With revPBE, we obtain for AgAuTe4 (P2/c) (remark: without LO-TO splitting) a top zone-centre optical mode of 161 cm^-1. In experiments on AgAuTe4 (P2/c), the highest zone-centre phonon is 158 cm⁻¹ (300 K, polarized Raman).

Calculations on wurtzite CdSe (P63mc) with optB86b-vdW (remark: without LO-TO splitting) yield a top zone-centre optical mode of 181 cm^-1.

With revTPSS, we obtain for delafossite CuInO₂ (R3̄m, #166) (remark: without LO-TO splitting) a top zone-centre optical mode of 651 cm^-1. When it is measured, the highest zone-centre phonon is 678 cm⁻¹ (3-layer polytype, powder, Raman).

Calculations on KNb₃O₈ (Cmcm, #63) with r²SCAN (remark: without LO-TO splitting) yield a top zone-centre optical mode of 993 cm^-1.

With r2SCAN, harmonic, we obtain for α-Li₂IrO₃ (C2/m, #12) (remark: without LO-TO splitting) a top zone-centre optical mode of 633 cm^-1. Experiment gives Li2IrO3 (C2/m) a highest zone-centre phonon of 640 cm⁻¹ (powder, micro-Raman).

With RPBE, we obtain for RbFeMo₂O₈ (P3̄m1, #164) (remark: without LO-TO splitting) a top zone-centre optical mode of 917 cm^-1.

With HSE06+D3, we obtain for hexagonal InN (remark: without LO-TO splitting) a top zone-centre optical mode of 609 cm^-1. In the lab, InN (F-43m) shows a highest zone-centre phonon of 457 cm⁻¹ (film, Raman scattering).

Calculations on wurtzite BeO (P6₃mc, #186) with PBE+D3 (remark: without LO-TO splitting) yield a top zone-centre optical mode of 877 cm^-1. When it is measured, the highest zone-centre phonon is 1097 cm⁻¹ (bromellite, Raman).

Calculations on Sc₃CrO₆ (R3̄, #148) with SCAN (remark: without LO-TO splitting) yield a top zone-centre optical mode of 709 cm^-1.

Calculations on BiMnO3 (C2/c) with vdW-DF2 (remark: without LO-TO splitting) yield a top zone-centre optical mode of 492 cm^-1. Experiment gives it a highest zone-centre phonon of 637.4 cm⁻¹ (300 K, Raman scattering).

Calculations on zinc-blende AlN with r2SCAN0 (remark: without LO-TO splitting) yield a top zone-centre optical mode of 680 cm^-1. Experimentally, AlN (F-43m) has a highest zone-centre phonon of 646 cm⁻¹ (film, infrared spectroscopic ellipsometry).

Calculations on portlandite (Ca(OH)₂) with r2SCAN+rVV10 (remark: without LO-TO splitting) yield a top zone-centre optical mode of 3790 cm^-1. Experimentally, Ca(OH)2 (P-3m1) has a highest zone-centre phonon of 3640 cm⁻¹ (portlandite, powder, FTIR transmittance in KBr pellet).